Computed values

Q: What does PBEsol give for InGaAl2N4 (Cm)?
A: The atomic volume is 12 Å³ per atom.

Q: What does PBEsol give for YSc2Ga2N5 (No. 139)?
A: The atomic volume is 11 Å³ per atom.

Task: estimate the r2SCAN+D3(BJ) result for SnH (R-3m).
Answer: atomic volume 20 Å³ per atom

Task: estimate the r2SCAN result for Sc3YAl2N6 (No. 164).
Answer: atomic volume 11 Å³ per atom

Q: What does HSE06 give for tungstia (No. 129) (under biaxial strain of -3.6% in the (100) plane) (remark: doubtful: the cell's symmetry or starting geometry may have kept it from a lower structure)?
A: The atomic volume is 13 Å³ per atom.
In the lab, unstrained WO3 (P4/nmm) shows a volume of 13.83 Å³/atom (diffraction).

Q: What does EAM (force field) give for ZrNi2 (Fd-3m)?
A: The atomic volume is 13 Å³ per atom.
Experimentally, it has a volume of 13.78 Å³/atom (diffraction).

Task: estimate the rSCAN result for LiK2AlCl6 (No. 225).
Answer: atomic volume 23 Å³ per atom

Q: What does LDA+SOC give for D0c Pt3Al?
A: The atomic volume is 14 Å³ per atom.

Q: What does SCAN+rVV10 give for InRhPdZn (No. 216)?
A: The atomic volume is 15 Å³ per atom.

Task: estimate the r2SCAN result for La4In2O (No. 139).
Answer: atomic volume 30 Å³ per atom

Q: What does HSE06 give for LaFeSi2 (No. 12)?
A: The atomic volume is 18 Å³ per atom.

Task: estimate the HISS result for Mo5W (P4/mmm).
Answer: atomic volume 15 Å³ per atom

Q: What does rVV10+SOC give for RaMgPH (P3m1) (-1% biaxial strain in the (0001) plane)?
A: The atomic volume is 23 Å³ per atom.

Task: estimate the r2SCAN result for Na2SrAsF (No. 123).
Answer: atomic volume 21 Å³ per atom

Q: What does HSE06 give for Ti3BC3 (No. 123)?
A: The atomic volume is 10 Å³ per atom.

Q: What does MACE-MPA-0 (machine-learned potential) give for CdAl3N (Pm-3m)?
A: The atomic volume is 13 Å³ per atom.

Q: What does r2SCAN+D4 give for AgInGa4Te4Se4 (No. 111)?
A: The atomic volume is 28 Å³ per atom.

Q: What does r2SCAN+rVV10 give for chalcopyrite ZnGeAs2 (I-42d)?
A: The atomic volume is 22 Å³ per atom.
Measurements on it find a volume of 22.40 Å³/atom (diffraction).

Q: What does PBEsol give for MgZnO2 (I41/amd)?
A: The atomic volume is 10 Å³ per atom.

Task: estimate the HISS result for SbAsO4 (No. 109).
Answer: atomic volume 12 Å³ per atom
In the lab, SbAsO4 (P21/m) shows a volume of 14.65 Å³/atom (diffraction).

Task: estimate the PBEsol result for TaV3Pt4 (No. 139).
Answer: atomic volume 14 Å³ per atom

Q: What does PBEsol give for ZrNbCN (No. 11)?
A: The atomic volume is 11 Å³ per atom.

Task: estimate the Stillinger-Weber (force field) result for Zn4SSeTe2 (No. 8) (uniaxial strain ε = +1.5% along [010]).
Answer: atomic volume 25 Å³ per atom

Task: estimate the PBEsol result for ordered Ge0.125Si0.875 (No. 121) (under biaxial strain of +2% in the (001) plane).
Answer: atomic volume 21 Å³ per atom

Q: What does r2SCAN give for Pb4HgSe2Te3 (No. 160)?
A: The atomic volume is 32 Å³ per atom.

Task: estimate the r2SCAN result for Sc2InAlN4 (R3m) (+0.75% biaxial strain in the (0001) plane).
Answer: atomic volume 11 Å³ per atom

Q: What does r2SCAN+rVV10 give for ordered Ba0.5Sr0.5Au2 (No. 71)?
A: The atomic volume is 26 Å³ per atom.

Task: estimate the PET-MAD-S 1.6 (machine-learned potential) result for rock-salt BaTe (Fm-3m).
Answer: atomic volume 44 Å³ per atom
When it is measured, the volume is 42.62 Å³/atom (diffraction).

Task: estimate the r2SCAN+D3(BJ) result for Na2CdHfSe2Te2 (Fmm2).
Answer: atomic volume 34 Å³ per atom

Task: estimate the HSE06 result for Cu2CdSiSe4 (No. 121).
Answer: atomic volume 23 Å³ per atom

Task: estimate the MS-PBEl result for ordered Mg0.25Cd0.75Te (No. 38).
Answer: atomic volume 35 Å³ per atom

Q: What does r2SCAN give for HfMoSn2S8 (No. 12) (under biaxial strain of -0.75% in the (010) plane)?
A: The atomic volume is 23 Å³ per atom.